First-principles data

1. Ti5Al11 [P4mm], under uniaxial strain of +2.4% in the [110] direction: SCAN theoretical band gap E_g 0.00 eV
2. AuCu2AsSe4 [P-42m]: HSE theoretical band gap E_g 0.00 eV
3. Sc2Ga2SnO8 [C2/m]: evGW0@r²SCAN theoretical band gap E_g 5.33 eV
4. alpha-arsenic(III) telluride [C2/m], (100) plane strained biaxially by -2.4%: B1WC theoretical band gap E_g 0.87 eV [expt.: unstrained As2Te3 (alpha, monoclinic, C2/m): band gap = 0.46 eV]
5. Ag2HgSnSe4 [Pmn2_1], under uniaxial strain of +3% in the [010] direction: HSE theoretical band gap E_g 0.45 eV
6. CaBi2SnO6 [P-6m2]: HSE theoretical band gap E_g 1.97 eV
7. SrB2O3F2 [P31m]: DD-RSH-CAM theoretical band gap E_g 11.52 eV
8. Pb3Sn2CdS6 [C2/m]: PBEsol0 theoretical band gap E_g 0.98 eV
9. Ba3NbFe2S9 [P-3m1], external pressure of 1 GPa: GGA-PBEsol theoretical band gap E_g 0.00 eV
10. RbCdCl2Br [P4/mmm], under uniaxial strain of +1% in the [001] direction: r²SCAN theoretical band gap E_g 2.08 eV
11. PbGeSi3 [Imm2], in the unit cell of SnGeSi3: r²SCAN (remark: doubtful: the gap is so narrow that the bands may be crossed or inverted) theoretical band gap E_g 0.04 eV
12. BiSbTe [P4/nmm]: LDA (VWN) theoretical band gap E_g 0.00 eV